Simulation summary

compound	symmetry	system	method	remark	result	expt.
Zr3Y2O9	P1	-	r2SCAN meta-GGA	-	formation energy per atom -3.8 eV per atom	-
Zn4SbPBr2	I-4	-	r2SCAN meta-GGA	-	theoretical density 4.59 g/cm^3; energy above the convex hull of competing phases 44 meV/atom; cohesive energy 2.27 eV per atom	-
WTi2S8	Pm	temperature: 300	r²SCAN+rVV10	-	r2SCAN-BTE phonon thermal conductivity at room temperature, maximised over all directions 19.50 W/m·K; κL (avg., isotopically pure, 300 K, r2SCAN-BTE) 12.30 W/m·K; relative weight of four-phonon processes in the scattering of heat-conducting phonons at room temperature (r2SCAN Boltzmann transport) 12 %; phonon mean-free-path at a normalised accumulated thermal conductivity of 0.5 at room temperature (Peierls–Boltzmann equation, r²SCAN) 76.9 nm	-
Sn3Li	F-43m	compare: mixture	DFT-LDA	-	DFT-LDA atomic volume 27.48 Å³ per atom; LDA formation energy -0.123 eV per atom	-
HfBr2Cl2	P2/c	-	r²SCAN, of the electrons alone, at long wavelengths	-	optical birefringence 0.132; refraction index 1.850	-
TiSe2O6	P-3	-	r2SCAN meta-GGA	-	V/N 15 Å³ per atom	TiSe2O6 (P21/c): volume 13.75 Å³/atom (diffraction)
SnHf2BaO6	R3m	-	r²SCAN with independent particles and HSE06's gap, where absorption reaches 1 per μm	by direct transitions alone, 0.20 eV above the indirect gap	threshold energy hν for an absorption coefficient of 1 per micron 4.56 eV	-
LaBr4O4Cl	P1	-	r²SCAN+rVV10	without LO-TO splitting	top zone-centre optical mode 800 cm⁻¹	-
SnNaI3	R3c	-	r²SCAN+rVV10 with independent particles and HSE06's gap, where absorption reaches 1 per μm	by direct transitions alone, 0.07 eV above the indirect gap	threshold energy hν for an absorption coefficient of 1 per micron 1.96 eV	-
Li3ScB2O6	P1	-	r2SCAN meta-GGA	without LO-TO splitting	top zone-centre optical mode 1256 cm⁻¹	-
Pd2LiH2	P-3m1	-	isotropic Eliashberg theory in PBEsol	-	superconducting transition temperature from isotropic Eliashberg theory 0.0 K	-
LaSrO2	P4/nmm	-	phonons alone in PBEsol, at 300 K	-	electron MFP at room temperature 8.7 nm	-
Li2AgGe2	I41/amd	-	anisotropic Eliashberg theory in PBEsol	-	critical temperature within the anisotropic Migdal–Eliashberg formalism 0.0 K	-
HgAs2O6	P-31m	-	G0W0 with spin-orbit coupling	-	theoretical band gap 3.1 eV	-
NaNO3	R32	-	r2SCAN meta-GGA	without LO-TO splitting	top zone-centre optical mode 1373 cm⁻¹	NaNO3 (R-3c): highest zone-centre phonon 1384 cm⁻¹ (powder, film, micro-Raman)
Lu2CI2	R-3m	-	DD-r²SCANH with spin-orbit coupling	-	DD-r2SCANH minimum direct gap minus fundamental gap 0.89 eV	-